PBE run on Mo2CoNiP2 (P-62m), at 3 GPa finished: D(E) averaged from about 0.4 eV below to about 0.4 eV above E_F = 0.626 states/eV per atom
PBEsol run on HgMnS2 (Cm) finished: volume per atom = 22.5 A^3/atom
TPSS run on TiPtSi4 (F222), at 20 GPa finished: D(E) averaged from about 0.2 eV below to about 0.2 eV above E_F = 0.543 states/eV per atom
LDA run on In2Mn2N3Cl3 (P-6m2), using the Y2Mn2N3Cl3 cell parameters finished: D(E) averaged from about 0.2 eV below to about 0.2 eV above E_F = 0.197 states/eV per atom, spin polarization near E_F = 62.80 %, largest on-site spin moment = 4.049 μ_B
PBEsol run on rutile tin(IV) oxide (remark: without LO-TO splitting) finished: maximum zone-center phonon frequency (no LO-TO splitting) = 734 cm^-1; vs expt.: highest zone-centre phonon = 777 cm⁻¹ (rutile, single crystal, B2g mode)
r2SCAN run on Ta7NbC2N2 (Pm) finished: D(E) averaged from about 0.4 eV below to about 0.4 eV above E_F = 0.365 states/eV per atom
PET-OMAD-S (machine-learned potential) run on silicon(IV) selenide (Pa-3) finished: volume per atom = 19.1 A^3/atom; vs expt.: SiSe2 (Ibam): volume = 28.25 Å³/atom (diffraction)
PBE run on Hg2AsF (R3m), pressurized to 3 GPa finished: crystallographic density D_x = 10.00 g/cm³, average nearest-neighbor distance ⟨d_NN⟩ = 2.538 Å, shortest center-to-vertex distance in the As coordination polyhedron = 2.569 Å, first-shell As bond distance (max.) = 2.652 Å, ΔV/V = -23.37 %
PBEsol run on BiSbTe3, two-dimensional (2D) nanosheet finished: average nearest-neighbor distance ⟨d_NN⟩ = 3.034 Å, thickness t measured between outermost atomic centres = 7.423 Å, lattice constant a = 4.281 Å, mean radius of the first coordination shell around the tellurium site = 3.093 Å
PBE run on YReSi (P4/nmm) finished: enthalpy of formation = -0.49 eV atom⁻¹
PBE+D3(BJ) run on Ga4TeSe3 (P3m1), +1% [0001] uniaxial strain finished: computed min. direct gap = 0.506 eV
PBE run on Ga5AlN5P (Cm) finished: average P-site bond length (4 nearest neighbors) = 2.244 Å
PBE run on PbGe3 (C2/m) finished: lowest q = 0 optical phonon frequency ν_opt (minus sign if imaginary) = 27.81 cm^-1
PET-OMat-S (machine-learned potential) run on AgAl7 (R-3m) finished: lowest q = 0 optical phonon frequency ν_opt (minus sign if imaginary) = 45.60 cm^-1
PW91 run on trisodium arsenide (Fm-3m) (remark: without LO-TO splitting) finished: maximum zone-center phonon frequency (no LO-TO splitting) = 168 cm^-1
PET-OMAD-S (machine-learned potential) run on WMo3N4 (P-3m1) (remark: without LO-TO splitting) finished: maximum zone-center phonon frequency (no LO-TO splitting) = 619 cm^-1
PBEsol run on K2ClBr (R-3m), (0001)-plane biaxial strain: +2.25%, cell clamped out of plane finished: average nearest-neighbor distance ⟨d_NN⟩ = 3.211 Å, shortest center-to-vertex distance in the Br coordination polyhedron = 3.286 Å, first-shell Br bond distance (max.) = 3.286 Å
HSE06@PBE run on SnPbO2 (P4/nmm) finished: computed band-gap energy = 1.18 eV
PBEsol run on EuIn2Si2 (P4mm), -2.4% [001] uniaxial strain finished: lattice constant a = 4.403 Å, c-axis length = 6.948 Å, crystallographic density D_x = 5.396 g/cm³, average nearest-neighbor distance ⟨d_NN⟩ = 2.772 Å, shortest center-to-vertex distance in the Si coordination polyhedron = 2.670 Å, first-shell Si bond distance (max.) = 3.172 Å
PET-OMat-S (machine-learned potential) run on TiZn2 (P63/mmc), -0.5% [11-20] uniaxial strain finished: volume per atom = 15.2 A^3/atom; vs expt.: unstrained TiZn2 (P63/mmc): volume = 15.19 Å³/atom (diffraction)
PBEsol run on Cd2ZnS2Se (I-4m2), -1% biaxial strain in the (001) plane finished: lattice constant a = 4.010 Å, c-axis length = 17.68 Å, crystallographic density D_x = 5.061 g/cm³, average nearest-neighbor distance ⟨d_NN⟩ = 2.451 Å, shortest center-to-vertex distance in the Zn coordination polyhedron = 2.354 Å, first-shell Zn bond distance (max.) = 2.354 Å
MACE-MPA-0 (machine-learned potential) run on NaLaZr2O6 (Fm-3m) finished: relative total energy (Imm2 phase taken as zero) = 134.7 meV/atom
PET-OMat-S (machine-learned potential) run on MoCoSi (F-43m), -3% biaxial strain in the (001) plane finished: volume per atom = 13.8 A^3/atom
revTPSS run on RuCoNiSi6 (P3m1), (0001) biaxial strain, ε = +3% finished: D(E) averaged from about 0.2 eV below to about 0.2 eV above E_F = 0.369 states/eV per atom
PET-OMAD-S (machine-learned potential) run on TiTaAl6 (Cmmm), (010) biaxial strain, ε = +3% finished: ΔE vs. the undeformed cell = 22.72 meV/atom, avg. in-plane stress (+ = tension) = 7.378 GPa
PBEsol run on CaCN2 (R-3m), +0.5% biaxial strain in the (0001) plane finished: volume per atom = 14.4 A^3/atom; vs expt.: unstrained CaCN2 (R-3m): volume = 14.54 Å³/atom (diffraction)
PBE run on SrCaZr2O6 (P4/mmm) finished: lattice constant a = 5.878 Å, c-axis length = 4.156 Å, crystallographic density D_x = 4.696 g/cm³, average nearest-neighbor distance ⟨d_NN⟩ = 2.250 Å
PBEsol run on SnCuO2 (P4/nmm) finished: D(E) averaged from about 0.2 eV below to about 0.2 eV above E_F = 0.392 states/eV per atom
PBE+D3(BJ) run on AsSbSeTe2 (C2/m) finished: crystallographic density D_x = 6.346 g/cm³, average nearest-neighbor distance ⟨d_NN⟩ = 2.831 Å, lattice constant a = 19.40 Å, unit cell dimension b = 4.071 Å, c-axis length = 7.084 Å, β (conventional cell) = 96.68 deg
PET-OMAD-S (machine-learned potential) run on In2GaPSb2 (I-4m2), +1% [001] uniaxial strain finished: lowest q = 0 optical phonon frequency ν_opt (minus sign if imaginary) = 45.92 cm^-1
PBEsol run on Sc3Nb3Bi2 (Amm2), pressurized to 2 GPa finished: D(E) averaged from about 0.2 eV below to about 0.2 eV above E_F = 0.903 states/eV per atom
SevenNet-0 (machine-learned potential) run on CoNiGeSi (Pmm2), (100) biaxial strain, ε = -3% finished: ΔE vs. the undeformed cell = 12.38 meV/atom, avg. in-plane stress (+ = tension) = -4.354 GPa